DFT results

Formula & Symmetry & Functional & Remark & ΔH$_f$ [eV atom⁻¹] & lab value \\
\hline
ordered AlP$_{0.2}$As$_{0.8}$ & I$\bar{4}$ & MACE-MPA-0 (machine-learned potential) & - & -0.52 & - \\
PbSnO2 & P4mm & LDA & - & -1.44 & - \\
ordered Zn$_{0.75}$Cd$_{0.25}$Te & P6$_3$mc & PBEsol & - & -0.39 & - \\
ordered W$_{0.5}$Mo$_{0.5}$S$_2$ & P$\bar{3}$m1 & PBE+D3(BJ) & - & -0.98 & - \\
InCuSTe & I2$_1$2$_1$2$_1$ & PBEsol & - & -0.32 & - \\
ordered Ga$_{0.5}$Al$_{0.5}$P & P3m1 & PBE & - & -0.52 & - \\
iron palladium boride (FePdB) & Cm & MACE-MPA-0 (machine-learned potential) & - & -0.08 & - \\
CrMoN2 & P63/mmc & AM05 & doubtful & -0.78 & - \\
β-trisilicon tetranitride & P6$_3$/m & MS2 & doubtful: it includes the strain energy of another functional's geometry & -1.07 & formation enthalpy -828 kJ/mol (powder, 298.15 K, fluorine combustion calorimetry) \\
LaLuB6C6 & R3m & PBEsol & - & -0.06 & - \\
tetragonal Sr2HfRuO6 & No. 124 & LDA & - & -3.00 & - \\
chalcopyrite LISe & - & PBEsol & - & -0.87 & - \\
Li4PbSiP4 & Amm2 & PBEsol & - & -0.14 & - \\
HfGeSi4N8 & Pm & r2SCAN & - & -1.07 & - \\
ordered Cd$_{0.2}$Zn$_{0.8}$O & I$\bar{4}$m2 & rSCAN & doubtful: it includes the strain energy of another functional's geometry & -1.56 & - \\
fluorite-type chromium(II) hydride & - & LDA & not the ground state & -0.13 & - \\
In3GaP4 & R3m & WC & - & -0.22 & - \\
lead scandium telluride (PbSc$_4$Te$_7$) & P$\bar{3}$m1 & PET-OMAD-S (machine-learned potential) & doubtful: it includes the strain energy of another functional's geometry & -1.03 & - \\
ordered Sn$_{0.0625}$Ge$_{0.0625}$Si$_{0.875}$ & P$\bar{4}$2m & PET-OMat-S (machine-learned potential) & - & 0.04 & - \\
ordered In$_{0.2}$Ga$_{0.8}$Sb & Cm & PBEsol & - & -0.10 & - \\
Ag-Cu-Sn compound Ag$_2$CuSn & Pmn2$_1$ & MS2 & doubtful: it includes the strain energy of another functional's geometry & 0.00 & - \\
lithium strontium tantalum sulfide (Li$_2$SrTa$_2$S$_7$) & I4/mmm & PBE & - & -1.14 & - \\
lithium tantalum vanadium oxide (Li$_2$TaVO$_6$) & R3 & RPBE & doubtful: it includes the strain energy of another functional's geometry & -2.30 & - \\
ordered Si$_{1.5}$Ge$_{0.5}$C & P3m1 & rev-vdW-DF2 & - & 0.11 & - \\
InGaAs2 & Aem2 & PBEsol & - & -0.24 & - \\
Ga$_2$Se$_2$Te & R$\bar{3}$m & SevenNet-0 (machine-learned potential) & doubtful: it includes the strain energy of another functional's geometry & -0.36 & - \\
Cr$_2$La$_2$SiO$_9$ & C2/m & PBE+U & - & -3.02 & - \\
Pb3C5 & P3m1 & PBE & - & 1.50 & - \\
orthorhombic zinc tin nitride & Pna2$_1$ & PET-OMat-S (machine-learned potential) & - & -0.02 & - \\
Na$_2$ZnSiO$_4$ (sodium zinc orthosilicate) & C222$_1$ & MACE-MPA-0 (machine-learned potential) & - & -2.27 & - \\
KTaO$_3$ (potassium tantalum oxide) & Amm2 & r2SCAN & - & -2.93 & KTaO3 (perovskite, Pm-3m): formation enthalpy -1408 kJ/mol (powder, calorimetry) \\
cubic germanium(II) sulfide & Fm$\bar{3}$m & PBE & - & -0.20 & GeS (orthorhombic, Pnma): formation enthalpy -69 kJ/mol, or -0.358 eV/atom \\